| Crystal | Symmetry | System | Functional | Remark | Result | lab value |
|---|---|---|---|---|---|---|
| Cu6TiMoSe8 | P-42m, tetragonal | - | r2SCANh | - | net magnetization 0.0 μB per atom | - |
| Zn16TiW7O32 | P1 | no spin | r2SCAN+U | - | mass density 6.39 g cm⁻³ | - |
| CaRh6Si3As | P-6m2, hexagonal | - | r2SCAN | - | E_f -0.9 eV per atom | - |
| Al2Te3 | R-3m | (01-15) surface | r2SCAN+D4 | perhaps lowered by a distortion | surface energy γ 0.2 J m-2 | - |
| Li2HgSnSe4 | I-42m, tetragonal | - | r2SCAN+rVV10 | - | mean atomic volume 26 A^3/atom | - |
| Hf15Ti16CoAl16 | P-3m1, trigonal | - | r2SCAN | with spin-orbit coupling | energy above the convex hull of competing phases 51 meV atom⁻¹ | - |
| MgHgZn2Se4 | I-42m, tetragonal | interstitial N | r2SCAN+rVV10, against HSE06's band edges | - | donor level below the CBM 1.39 eV; acceptor ionisation energy (EA − EV) 1.69 eV; energy separation between the deepest defect level and the nearest band edge 0.59 eV | - |
| NiB4(10-17) | R-3m, rhombohedral | no spin | r2SCAN+rVV10 | - | electron work function 5.5 eV | - |
| Li3InO3 | P-31c, trigonal | - | r2SCAN | - | E_f -1.9 eV per atom | - |
| DyPd4P2 | P42/mnm, tetragonal | - | r2SCAN | - | mass density 9.70 g cm⁻³; energy above the convex hull of competing phases 19 meV atom⁻¹; total density of states (TDOS) at EF 0.65 per eV per atom | - |
| Mn6AlGe(112) | P4/mmm, tetragonal | - | r2SCAN | - | electron work function 4.4 eV | - |
| SrCu2Al3 | Cmcm | (110) surface | r2SCAN | on the Sr side of (110), with the saddle 0.42 eV below the gas | r2SCAN E_act for surface dissociation of H2O (gas-phase initial state) 0.00 eV | - |
| MgZrN2 | I41/amd | - | G0W0 with spin-orbit coupling | - | computed band gap 1.6 eV | - |
| MoGa15Ge4Sb8Te4 | P1, triclinic | - | HSE06 | - | computed band gap 0.5 eV | - |
| orthorhombic Ba2GdCu3O7 | - | - | r2SCAN | - | E_f -2.0 eV per atom | - |
| K6MnTe4 | P63mc, hexagonal | - | r2SCAN+rVV10 | - | shear modulus 8 GPa; elastic modulus 21 GPa | - |
| Zr7As4 | C2/m | - | r2SCAN | - | mean atomic volume 20 A^3/atom | - |
| GdAlO3 perovskite | Pnma | (121) surface | r2SCAN | - | surface energy γ 1.6 J m-2 | - |
| WMo8(631) | I4/mmm, tetragonal | slab: large | RPBE | - | H adsorption energy (RPBE) -0.74 eV | - |
| Fe3Ir | P63/mmc, hexagonal | - | r2SCAN | - | max. atomic moment 2.92 μB; net magnetization 0.00 T; magnitude of the spin polarization at the Fermi level 0.00 %; energy of the lowest non-ferromagnetic order relative to the ferromagnetic state -4 meV per magnetic atom | - |
| Hf5Si3N | P63/mcm | - | PBEsol | - | E_f -1.1 eV per atom | - |
| PuCu4Ga | Cmmm, orthorhombic | - | r2SCAN | - | computed band gap 0.0 eV | - |
| Zr10Ga3Bi3 | P-62m | - | r2SCAN | - | surface energy γ of the lowest-energy face in its most stable termination 0.68 J m-2; WF of the most easily formed facet in its most stable termination 3.97 eV | - |
| GaAlAsP(10-11) | R3m, rhombohedral | - | r2SCAN | may be polar | surface energy γ 1.1 J m-2 | - |
| Sr8CaHg7S16 | P-1, triclinic | - | HSEsol | - | E_f -1.4 eV per atom | - |
| cubic BaThO3(110) | - | - | r2SCAN | - | surface energy γ 0.6 J m-2 | - |
| Ta5As4 | I4/m, tetragonal | - | r2SCAN | - | mean atomic volume 19 A^3/atom | volume 18.29 Å³/atom (diffraction) |
| Ac2HgIn | Pmma, orthorhombic | - | r2SCAN | - | bulk modulus K 44 GPa | - |
| La4Se2Br3 | P-3m1, trigonal | - | r2SCAN+rVV10 | - | mass density 5.81 g cm⁻³; energy above the convex hull of competing phases 22 meV atom⁻¹; cohesive energy Ec 5.02 eV per atom; total density of states (TDOS) at EF 0.54 per eV per atom | - |
| chalcopyrite AgAlS2 | I-42d | - | HSE06+D3 | - | mean atomic volume 21 A^3/atom | volume 20.80 Å³/atom (diffraction) |
| Nd2Sn2O7 | Fd-3m, cubic | - | r2SCAN0 | 4f levels left out | computed band gap 5.8 eV | band gap 3.5 eV (pyrochlore) |
| TcZn8Si7Sb16 | I-4, tetragonal | - | PBEsol | - | shear modulus 28 GPa; elastic modulus 73 GPa | - |